DFT results

## PdCo3 in Cmmm
MACE-MPA-0 (machine-learned potential) results
remark: without LO-TO splitting
highest-frequency Γ mode without LO–TO splitting: 242 cm^-1

## YSc2Al3N6 in Cm
PET-OMat-S (machine-learned potential) results
remark: without LO-TO splitting
highest-frequency Γ mode without LO–TO splitting: 719 cm^-1

## Cu2SBr2 in Pmmm
LDA results
remark: without LO-TO splitting
highest-frequency Γ mode without LO–TO splitting: 356 cm^-1

## CuAu-type In0.5Ga0.5As
vdW-DF-C09 results
remark: without LO-TO splitting
highest-frequency Γ mode without LO–TO splitting: 237 cm^-1

## Li8PbO6 in R-3
PET-OMat-S+D3(BJ) (machine-learned potential) results
remark: without LO-TO splitting
highest-frequency Γ mode without LO–TO splitting: 639 cm^-1

## rock-salt TlCl
r2SCAN results
remark: without LO-TO splitting
highest-frequency Γ mode without LO–TO splitting: 75 cm^-1
measured: TlCl (Pm-3m): zone-centre TO phonon 63.2 cm⁻¹

## L12 TiAl3 in Pm-3m
MACE-MPA-0 (machine-learned potential) results
remark: without LO-TO splitting
highest-frequency Γ mode without LO–TO splitting: 327 cm^-1

## ordered GeS0.5Se0.5, free-standing 2D crystal
PBE results
remark: without LO-TO splitting
highest-frequency Γ mode without LO–TO splitting: 302 cm^-1

## TaSi in P63/mmc, at 1.5 GPa
r2SCAN results
remark: without LO-TO splitting
highest-frequency Γ mode without LO–TO splitting: 471 cm^-1

## In5GaPAs5 in P3m1
MACE-MPA-0 (machine-learned potential) results
remark: without LO-TO splitting
highest-frequency Γ mode without LO–TO splitting: 311 cm^-1

## In2AlP3 in I-4m2, on the lattice of In2AlAs3
PBE results
remark: without LO-TO splitting
highest-frequency Γ mode without LO–TO splitting: 354 cm^-1

## BP in F-43m, with the lattice vectors of BAs
LDA results
remark: without LO-TO splitting
highest-frequency Γ mode without LO–TO splitting: 692 cm^-1
measured: unstrained BP (zinc blende, F-43m): highest zone-centre phonon 794 cm⁻¹ (300 K, Raman scattering)

## Ni6MoSi6 in P6/mmm
GFN1-xTB (tight binding) results
remark: without LO-TO splitting
highest-frequency Γ mode without LO–TO splitting: 394 cm^-1

## ordered PbS0.5Se0.5 in P3m1
PET-OMat-S (machine-learned potential) results
remark: without LO-TO splitting
highest-frequency Γ mode without LO–TO splitting: 150 cm^-1

## 1T-PtTe2
optB86b-vdW results
remark: without LO-TO splitting
highest-frequency Γ mode without LO–TO splitting: 165 cm^-1

## WSeTe, free-standing 2D crystal
MACE-MPA-0 (machine-learned potential) results
remark: without LO-TO splitting
highest-frequency Γ mode without LO–TO splitting: 262 cm^-1